First-principles data

| Formula | Space group | Case | Functional | Result | measured |
|---|---|---|---|---|---|
| Sc$_{3}$HfCo$_{4}$ | #47 | neutral $\mathrm{Sc_{Hf}}$, 32-atom cell | r²SCAN | density of states within about 0.4 eV of the Fermi energy 0.417 states/eV per atom; spin polarisation of the electronic states near the Fermi level 13.86 %; total spin moment per cell 5.312 μ_B; largest atomic spin magnetic moment 1.097 μ_B | - |
| GaAl$_{5}$P$_{2}$As$_{4}$ | #156 | neutral $\mathrm{Ga_{Al}}$ (site 5 of 5), 48-atom cell, from the pure elements | r2SCAN+D3(BJ)-ATM | E$_{form}$ 0.42 eV | - |
| BaMg$_{6}$Ag$_{2}$ | #123 | $\mathrm{In_{Mg}}$ (site 2 of 3), 8.33% In | r²SCAN | average bond length at the dopant site (12 nearest neighbors) 3.195 angstrom; ΔV/V (per-atom volumes) -0.076 % | - |
| KNaNb$_{2}$O$_{6}$ | #6 | $\mathrm{Li_{K}}$, 1 in 4 | r²SCAN | substitution energy 0.34 eV | - |
| Nb$_{4}$O$_{5}$ | #137 | $\mathrm{W_{Nb}}$, 1 in 16 | r2SCAN+SOC | density of states within about 0.4 eV of the Fermi energy 0.261 states/eV per atom | - |
| (100) ZrPd$_{7}$As$_{2}$ surface | #139 | 6.1 Å film | r²SCAN | density of states within about 0.2 eV of the Fermi energy 0.585 states/eV per atom | - |
| delafossite ScAgO2 | R-3m | (11-20) surface, 6.4 Å film | DFT-LDA | calculated energy band gap 2.28 eV | bulk ScAgO2 (R-3m): optical gap 3.8 eV (powder, diffuse reflectance) |
| tetragonal SmCo2B2 | I4/mmm, No. 139 | - | mBEEF | density of states within about 0.2 eV of the Fermi energy 0.757 states/eV per atom; spin polarisation of the electronic states near the Fermi level 53.60 %; largest atomic spin magnetic moment 5.397 μ_B | - |